First-principles data

Within DFT-PBE, ordered Sn0.75Ge0.25O2 (Cmmm, no. 65) (uniaxial [001] strain of -1%) is found to have a volume of 11.8 Å³ per atom.
Ta3Nb3Ru2C4 (P-3m1) was studied in MACE-MPA-0 (machine-learned potential), where its volume equals 13.2 Å³ per atom.
nickel tungstate (P2/c, no. 13) (uniaxial [001] strain of -0.75%) was studied in DFT-PBEsol, where its volume equals 10.4 Å³ per atom. Measurements on unstrained NiWO4 (P2/c) find a volume of 10.65 Å³/atom (diffraction).
Within PET-OMat-S (machine-learned potential), CrTeO6 (P4mm) is found to have a volume of 13.4 Å³ per atom.
Within DFT (LDA), ordered In0.875Ga0.125As (Pm, no. 6) ((001) biaxial strain, ε = -2.25%) is found to have a volume of 26.0 Å³ per atom.
Within rev-vdW-DF2, Ga2Ge2S5 (P-3m1, no. 164) is found to have a volume of 19.4 Å³ per atom.
Within DFT (r2SCAN), scandium tantalate (I-4m2, no. 119) (uniaxial [100] strain of +3%) is found to have a volume of 13.4 Å³ per atom.
ordered Cd0.5Zn0.5O (P-4m2, no. 115) (uniaxial [100] strain of -0.75%) was studied in DFT-PBEsol, where its volume equals 13.9 Å³ per atom.